At the r2SCAN+rVV10 level, CuSiB6S2 (space group P-1, No. 2) shows a net magnetization of 0.0 μB/atom.
At the GGA-PBE level, HfLi2F6 (space group P-31m, No. 162) shows a net magnetization of 0.0 μB/atom.
At the r²SCAN level, Al2Cr2S5 (space group P1) shows a net magnetization of 0.0 μB/atom.
According to GGA-PBE, LiMgPdSn-type RuCoFeSi has a net magnetization of 1.2 μB/atom. Experiment gives RuCoFeSi (F-43m) a saturation moment per atom of 1.2 μB (5 K, isothermal magnetisation).